AlCu$_4$Sc$_5$ (P4/mmm), [100] axis strained uniaxially by +3% | SG4 | density of states within about 0.2 eV of the Fermi energy 0.716 states/eV per atom | elastic strain energy 3.610 meV per atom | uniaxial stress (tension positive) 2.214 GPa
C9H8ClNO3 (P-1), at 1.5 GPa | mBJ (remark: doubtful) | m$_h$* (harmonic average over directions) 6.401 mₑ
SnHfSr$_2$O$_6$ (P4/mmm) | TASK | theoretical direct band gap 4.644 eV
PtNiSr$_2$O$_6$ (P$\bar{3}$m1), constrained to the Ba$_2$NiPtO$_6$ lattice | r2SCAN meta-GGA | conduction-band effective mass 1.41 mₑ
ZrAs2O6F2 (P-3m1), +2.4% uniaxial strain along [0001] | B1WC | theoretical band gap 5.6 eV
A15 Cr | r2SCAN meta-GGA | volume per atom 11 Å3/atom; vs experiment: Cr (Im-3m): volume = 11.99 Å³/atom (diffraction)
C4H4GaI3N2 (P-1), +1.6% biaxial strain in the (001) plane, other dimensions held | HSE06+D3(BJ) | theoretical band gap 3.4 eV
ZrAl$_2$BaO$_6$ (R32) | GGA-PBEsol | m$_h$* (harmonic average over directions) 1.028 mₑ
CuAu$_3$ (P2$_1$/m) | GGA-PBEsol | density of states within about 0.4 eV of the Fermi energy 0.289 states/eV per atom | energy relative to the Pmmn phase -5.87 meV per atom
Ta$_5$Mn$_2$ (I4/mmm) | MACE-MPA-0 (machine-learned potential) (remark: without LO-TO splitting) | ω$_{max}$(Γ) 191 cm-1
Ta$_5$Zr$_3$Si$_8$ (Pm) | HSE06 hybrid DFT | theoretical band gap 0.0 eV
Ti2Ru6C (Fm-3m) | GGA-PBEsol | density of states within about 0.2 eV of the Fermi energy 0.976 states/eV per atom
HgIn$_4$Te$_3$ (Fmmm) | r2SCAN meta-GGA (remark: doubtful) | total-energy difference E − E(ordered P2/c) 54.63 meV per atom
InCu$_3$AuAg (P3m1) | GGA-PBEsol | volume per atom 15 Å3/atom
CS$_2$ (Pbcn), at 6 gigapascals | rVV10 | volume per atom 19 Å3/atom
V6CuTeSe (P-6), on the lattice of Ti6CuTeSe | GGA-PBEsol | density of states within about 0.2 eV of the Fermi energy 1.015 states/eV per atom
Ni$_2$Li$_2$TeO$_6$ (C2/m) | r2SCAN meta-GGA (remark: not the ground state) | total magnetic moment per atom 0.4 μ_B/atom
PtPdTi$_{10}$ (C2/m) | DFT-LDA | density of states within about 0.4 eV of the Fermi energy 1.454 states/eV per atom
V$_2$CSb (P6$_3$/mmc) | PET-OMat-S (machine-learned potential) (remark: without LO-TO splitting) | ω$_{max}$(Γ) 622 cm-1
SnCoMnHf (F$\bar{4}$3m) | PET-OMat-S (machine-learned potential) | speed of sound (longitudinal, polycrystalline) 5.089 km s⁻¹ | polycrystalline shear wave velocity 2.870 km s⁻¹ | elastic-constant Debye temperature T$_D$ 384.1 K
ZrS3 (Cmcm) | rMS-RPBEl | m$_h$* (harmonic average over directions) 0.940 mₑ; vs experiment: ZrS3 (P21/m): hole mass = 0.49 m_e (along a, nano-ARPES)
Pd2Pt6Si (Immm), -0.5% uniaxial strain along [010] | GGA-PBEsol | volume per atom 15 Å3/atom
Cu$_3$NiBa$_2$Si$_2$ (P3m1) | r2SCAN meta-GGA | density of states within about 0.2 eV of the Fermi energy 0.395 states/eV per atom | G$_H$ 27.75 GPa | polycrystalline Young's modulus (Hill) 73.30 GPa | elastic tensor component C$_{11}$ 152.1 GPa | elastic tensor component C$_{12}$ 58.22 GPa | elastic tensor component C$_{13}$ 25.14 GPa
MnSi$_6$ (Cmcm) | optB86b-vdW | density of states within about 0.4 eV of the Fermi energy 0.388 states/eV per atom